Calculated properties

MgZnO2 [P-6m2], under 4.5 GPa / rigid-ion Morse (force field) / volume: 10.7 Å³/atom
Hg6SSe4Te [P3m1] / vdW-DF-C09 / volume: 28.7 Å³/atom
Pb4STe3 [C2/m], uniaxial strain ∥ [010]: -1.5% / PBEsol / volume: 31.1 Å³/atom
In5NP2As2 [R3m] / r²SCAN / lattice constant a: 4.110 Å / lattice constant c: 50.58 Å / density: 5.385 g/cm³ / mean distance to the nearest neighbour: 2.464 Å / shortest distance from As to its first shell of neighbours: 2.582 Å / longest distance from As to its first shell of neighbours: 2.631 Å
CuAgWS4 [I222] / DD-r²SCANH / theoretical band gap: 2.55 eV
Nb6IrPt [Pm-3] / r²SCAN / volume: 17.1 Å³/atom
Ga2AsSb [Cm], +3% uniaxial deformation along [100], cell otherwise fixed / mBEEF / theoretical band gap: 0.00 eV [experimental value: unstrained GaAs0.5Sb0.5 (alloy, F-43m): band gap 0.81 eV]
ZrSn3S7Se [R3m] / HSE12 / theoretical band gap: 1.71 eV
Mg2Cd2HgTe5 [Imm2], -1.6% biaxial strain in the (100) plane / r²SCAN / lattice constant a: 4.698 Å / lattice constant b: 22.73 Å / lattice constant c: 6.387 Å / density: 5.415 g/cm³ / mean distance to the nearest neighbour: 2.791 Å / shortest distance from Hg to its first shell of neighbours: 2.837 Å
Zr4O2SbS [P-6m2] / PBEsol (remark: doubtful) / resistivity from phonons at 300 K (along c): 92.94 μΩ cm
BaPbSe2 [R-3m] / PET-OMat-S (machine-learned potential) / bulk modulus: 41 GPa
CdI2-type hafnium disulphide / r²SCAN+D3(BJ) (remark: doubtful: two programs disagree under rVV10) / mean lattice thermal conductivity at 300 K: 13.05 W/(m K) / lattice thermal conductivity across the c axis at 300 K: 18.18 W/(m K) / lattice thermal conductivity along the c axis at 300 K: 2.794 W/(m K) / mean lattice thermal conductivity at 300 K with a single isotope of each element: 13.15 W/(m K)
KAsS2 [P-3m1] / HSE06 / volume: 22.9 Å³/atom
Mn8N [Fm-3m] / r²SCAN / lowest optical phonon at the zone centre (negative if imaginary): 104.8 cm⁻¹
Sn2S3Se [Ima2], (001) biaxial strain, ε = -1% / PBEsol / volume: 23.6 Å³/atom
Cr3Si-type V3Pt, (001) biaxial strain, ε = +2.4% / MEAM (force field) (remark: without LO-TO splitting) / highest zone-center phonon: 261 cm-1
WReS3Te [P3m1] / r²SCAN+D3(BJ) / volume: 19.2 Å³/atom
B4PAs2Sb [R3m], (11-20) biaxial strain, ε = -0.5% / HSE06 (remark: without LO-TO splitting) / highest zone-center phonon: 811 cm-1
BaInAlGe2 [P3m1] / PBEsol (remark: without LO-TO splitting) / highest zone-center phonon: 252 cm-1
ScTiP2 [P4/mmm] / r²SCAN+SOC / formation energy: -1.42 eV/atom
VTa2W3 [P4/mmm] / PBEsol / volume: 15.8 Å³/atom
GdFClI [R3m] / r²SCAN+D3(BJ) / lowest optical phonon at the zone centre (negative if imaginary): 81.55 cm⁻¹
BaP4 [P21/c] / PBEsol / lowest optical phonon at the zone centre (negative if imaginary): -40.93 cm⁻¹
NaCaAsO4 [I-4] / PBEsol / volume: 17.6 Å³/atom [experimental value: NaCaAsO4 (Pnma): volume 14.32 Å³/atom (173 K, diffraction)]